Calculated properties

Calculations on RbSnInBr4Cl2 (space group C2) (-1.6% biaxial strain in the (001) plane) with r2SCANh yield a calculated lowest direct bandgap of 3.340 eV. Calculations on wolframite-type MgMoO4 (space group P2/c) (at 6 GPa) with LDA yield a calculated lowest direct bandgap of 2.602 eV. Measurements on MgMoO4 (C2/m) at ambient pressure find a band gap of 4.97 eV (single crystal, optical absorption edge). Calculations on rhombohedral YSc3GaN5 (space group #160) with HSE06 yield a calculated lowest direct bandgap of 2.311 eV. Calculations on orthorhombic copper zinc silicon sulfide (uniaxially strained by +1.5% along [001]) with LMBJ yield a calculated lowest direct bandgap of 2.106 eV. In experiments on unstrained Cu2ZnSiS4 (wurtz-stannite, Pmn21), the smallest direct gap is 3.48 eV (single crystal, E parallel to c, extrapolated to 0 K, piezoreflectance). With DD-r2SCANH, we obtain for rhombohedral AlBN2 (space group #160) (shear strain of +2.25% between the [1-100] and [0001] directions) a calculated lowest direct bandgap of 5.971 eV. Calculations on hexagonal CsLiS (space group #194) with HSE06 yield a calculated lowest direct bandgap of 3.350 eV. Calculations on trigonal Cs2AgRhCl6 (space group #164) (+1% (10-10) biaxial strain) with mTASK yield a calculated lowest direct bandgap of 2.037 eV. With HSE06, we obtain for rhombohedral ordered CdS0.5Te0.5 (space group #160) a calculated lowest direct bandgap of 0.815 eV. Calculations on monoclinic ordered AgInTe0.5Se1.5 (space group #5) with HSE06 yield a calculated lowest direct bandgap of 0.947 eV. With DD-r2SCANH, we obtain for RbCsMgBrCl3 (space group I4mm) (+1% biaxial strain in the (001) plane) a calculated lowest direct bandgap of 7.878 eV. With rMGGAC, we obtain for orthorhombic boron nitride (space group #42) (-2% (010) biaxial strain) a calculated lowest direct bandgap of 5.783 eV. Experiment gives BN (hexagonal (h-BN), P63/mmc) a smallest direct gap of 6.45 eV (film, doped, 300 K, photocurrent excitation spectroscopy). With DD-r2SCANH, we obtain for orthorhombic Li3TaSe2Te2 (space group #35) (+1.5% strain along [010], no Poisson relaxation) a calculated lowest direct bandgap of 4.136 eV. With LDA, we obtain for orthorhombic Au2SiS3 (space group #36) a calculated lowest direct bandgap of 1.650 eV. Calculations on rhombohedral ordered SrS0.5Te0.5 (space group #166) (in the Ba2STe lattice) with PBEsol+SOC yield a calculated lowest direct bandgap of 1.616 eV. Calculations on triclinic ordered BaSrTiTe3.5Se0.5 (space group #1) (under 6 GPa) with PBEsol yield a calculated lowest direct bandgap of 0.546 eV. With HISS, we obtain for monoclinic strontium titanate (space group #11) (uniaxially strained by +1.5% along [001]) a calculated lowest direct bandgap of 6.748 eV. In experiments on unstrained SrTiO3 (perovskite, Pm-3m), the smallest direct gap is 3.75 eV (ellipsometry). With mBJ+SOC, we obtain for tetragonal AlBAs2 (space group #115) (+1% biaxial strain in (001), no Poisson relaxation) a calculated lowest direct bandgap of 1.220 eV. With GLLB-SC, we obtain for KSeO2F (space group P21/m) (+0.8% uniaxial strain along [100]) a calculated lowest direct bandgap of 6.076 eV. Calculations on trigonal ordered Cd0.25Hg0.5Zn0.25Te (space group #156) with v2-sregTM yield a calculated lowest direct bandgap of 0.202 eV. Calculations on KTlS3 (space group Cmc21) (+3.38% shear strain between [001] and [010]) with GW (G0W0 from HSE06) yield a calculated lowest direct bandgap of 2.317 eV. With evGW0@r2SCAN, we obtain for Ba2CdB2O6 (space group C2/m) (+1% uniaxial strain along [010]) a calculated lowest direct bandgap of 5.614 eV. Calculations on CuPt-ordered In0.5Al0.5P (space group #160) (+2% strain along [0001], no Poisson relaxation) with vdW-DF3-opt1 yield a calculated lowest direct bandgap of 1.280 eV. When In0.5Al0.5P (alloy, F-43m) is measured, the smallest direct gap is 2.61 eV (film, 6e+17 carriers per cm³, p-type cladding layer in laser structure, photoreflectance). Calculations on Ga6PAs2Sb3 (space group P3m1) with HISS+SOC (remark: doubtful: the gap is so narrow that the bands may be crossed or inverted) yield a calculated lowest direct bandgap of 0.087 eV. Calculations on monoclinic ordered Al1.5In0.5S2Se (space group #8) with RS-DDH yield a calculated lowest direct bandgap of 3.802 eV. With HSE06, we obtain for rhombohedral LiAgTa2Se6 (space group #146) a calculated lowest direct bandgap of 1.402 eV. Calculations on tetragonal CuIn2AsTe2 (space group #119) with HSE06 yield a calculated lowest direct bandgap of 0.614 eV. Calculations on triclinic ordered In1.25Ga0.25Al0.5O3 (space group #1) (+1% (100) biaxial strain) with DD-r2SCANH yield a calculated lowest direct bandgap of 4.684 eV. With r2SCAN+D3(BJ), we obtain for rhombohedral InGa5AlAs7 (space group #160) a calculated lowest direct bandgap of 0.707 eV. With HSE06, we obtain for Fr6Se2IBr (space group P-6m2) a calculated lowest direct bandgap of 2.163 eV. With optB88-vdW, we obtain for tetragonal ordered Sc0.25In0.25Ga0.5N (space group #82) (in the YInGa2N4 lattice) a calculated lowest direct bandgap of 1.574 eV. Calculations on CdZn4Se5 (space group I-4m2) (on the lattice of MgZn4Se5) with PBEsol yield a calculated lowest direct bandgap of 1.047 eV. Measurements on Cd0.2Zn0.8Se (alloy, zincblende, F-43m) find a band gap of 2.37 eV (film, 300 K, spectroscopic ellipsometry). With revPBE0, we obtain for hexagonal FrLuS2 (space group #194) a calculated lowest direct bandgap of 4.058 eV.